First-principles data

With r²SCAN, we obtain for AuO (space group P42/mmc) a volume per atom of 15.1 Å³ per atom.
With r2SCAN+rVV10, we obtain for Y6PtBr10 (space group P-1) a volume per atom of 30.9 Å³ per atom.
Calculations on ThOsZn (space group Imma) with r2SCAN+rVV10 yield a volume per atom of 18.6 Å³ per atom.
With PBEsol, we obtain for CaMgCd (space group P4/nmm, tetragonal) a volume per atom of 26.7 Å³ per atom.
With r²SCAN, we obtain for Y₂MgTe₂Br₄ (space group C2/m, monoclinic) a volume per atom of 34.1 Å³ per atom.
Calculations on Ca₂SnSe₄ (space group Cmmm, orthorhombic) with r2SCAN+rVV10 yield a volume per atom of 28.2 Å³ per atom.
Calculations on CaCl₂ (space group P4/nmm, tetragonal) (non-spin-polarized) with r2SCAN+rVV10 yield a volume per atom of 23.7 Å³ per atom. As measured, CaCl2 (Pnnm) has a volume of 28.09 Å³/atom (diffraction).
With r²SCAN, we obtain for K₂ZrGeSe₄ (space group I-42m, tetragonal) a volume per atom of 29.7 Å³ per atom.